Simulation summary

With HSE06, we obtain for CaC2N2S2 [C2/c, monoclinic] an enthalpy of formation of -0.43 eV/atom.
With HSE06, we obtain for GaSe [Pnnm] (remark: doubtful: it includes the strain energy of another functional's geometry) an enthalpy of formation of -0.60 eV/atom. In the lab, GaSe (phase not stated) shows a formation enthalpy of -0.824 eV/atom (298 K).
Calculations on HgGa4P4Se [R3m, rhombohedral] (+0.75% isotropic strain within the (0001) plane) with PBEsol yield an atomic volume of 21.7 A^3/atom.
With r²SCAN, we obtain for AlVO4 [F-43m] (-2% biaxial strain in the (001) plane) a frequency of the lowest Γ-point optical mode (negative values denote imaginary frequencies) of -73.52 cm⁻¹.
Calculations on Sc6SiGeC2 [Fm-3m, cubic] with HSE03 yield a density of states N(E) averaged over approximately EF ± 0.2 eV of 0.411 states/eV per atom.
Calculations on hexagonal LiO [P63/mmc] (-1.5% uniaxial strain along [11-20]) with WC yield an atomic volume of 8.0 A^3/atom. Experiment gives unstrained LiO (P63/mmc) a volume of 8.37 Å³/atom (diffraction).
With PET-OMat-S (machine-learned potential), we obtain for CaYSbS [R3m, rhombohedral] a C44 of 38.97 GPa, a Hill-averaged Poisson ratio of 0.247, a polycrystalline longitudinal sound velocity of 4.604 km s⁻¹, a polycrystalline transverse sound velocity of 2.668 km s⁻¹ and a Debye temperature from elastic constants of 293.6 K.
Calculations on Nb2VSi2 [P4/mbm, tetragonal] with AM05+SOC (remark: doubtful: it includes the strain energy of another functional's geometry) yield an enthalpy of formation of -0.69 eV/atom.
With rev-vdW-DF2, we obtain for SnO (stannous oxide) [Pmn21, orthorhombic] (remark: doubtful: it relaxed to a cell whose proportions differ from the given one's by over 8%) a frequency of the lowest Γ-point optical mode (negative values denote imaginary frequencies) of 87.24 cm⁻¹.
Calculations on LaBiGa2O6 [Imm2] with r²SCAN yield a frequency of the lowest Γ-point optical mode (negative values denote imaginary frequencies) of 51.33 cm⁻¹, a mean electronic dielectric constant ε∞ of 5.309 and a static refractive index n(0) averaged over directions of 2.304.
Calculations on Pt3SeS5 [P3m1, trigonal] with HSE06+D3(BJ) yield a calculated band gap Eg of 0.94 eV.
Calculations on In5P3Sb2 [R3m, rhombohedral] with PET-OMAD-S (machine-learned potential) (remark: without LO-TO splitting) yield an ω_max(Γ) of 309 cm⁻¹.